When hexagonal Pd12Zr2GeSi3 in P-6 is calculated with PBEsol, the density of electronic states g(E) within roughly 0.4 eV on either side of the Fermi level is 0.366 states/eV per atom.

When monoclinic GeSi2C2Sn in Cm is calculated with PET-OMAD-S (machine-learned potential), the volume per atom is 15 Å^3/atom.

We ran rev-vdW-DF2 on the (11-20) surface plane of rhombohedral Ga2Al2Sb3As in R3m (film 10.8 angstroms in thickness) and found that its VBM depth below vacuum is 4.8 eV.

When the (110) surface plane of tetragonal NbRu2Al in P4/mmm (film 6.6 angstroms in thickness) is calculated with PBEsol, the work function φ is 4.5 eV.

We ran PBE on an iron atom occupying a manganese lattice site in Cu3Au-type MnNi3 (site fraction 1/8) and found that its density of electronic states g(E) within roughly 0.4 eV on either side of the Fermi level is 0.948 states/eV per atom, its spin polarization near EF is -8.75 %, its total spin moment ms of the cell is 40.56 μ_B and its maximum atom-resolved spin moment is 3.252 μ_B.

We ran PBE on the (111) surface of bcc Fe in Im-3m (10.6 Å film) and found that its γ_surf is 2.7 J m-2. In the lab, Fe (bcc, Im-3m) shows a mean surface energy of 2.1 J/m².

When a bromine atom occupying a sulfur lattice site (next to 3 V) in hexagonal WVS4 in P-6m2 (6.25% Br doping) is calculated with LDA, the density of electronic states g(E) within roughly 0.4 eV on either side of the Fermi level is 0.311 states/eV per atom.

We ran PBEsol on the (001) surface plane of tetragonal WMoSi4 in I4_1/amd (film 11.7 angstroms in thickness) and found that its density of electronic states g(E) within roughly 0.2 eV on either side of the Fermi level is 0.402 states/eV per atom.

When karrooite (MgTi2O5) in Cmcm is calculated with PET-OMat-S+D3(BJ) (machine-learned potential), the volume per atom is 11 Å^3/atom. In the lab, MgTi2O5 (Cmcm) shows a volume of 11.37 Å³/atom (diffraction).

We ran PBE on Ga substituting for Pb in PbSnSe2 in R-3m (1 in 7) (remark: doubtful) and found that its substitution energy is 0.8 eV.

We ran r²SCAN on monoclinic Co2Cu in P2/m (remark: doubtful: it includes the strain energy of another functional's geometry) and found that its E_form is 0.1 eV per atom.

We ran LDA on the neutral magnesium vacancy (site 1 of 3) in monoclinic MgZnO2 in Cm (24 atoms per supercell, pure elements as reference) and found that its formation enthalpy is 8.9 eV.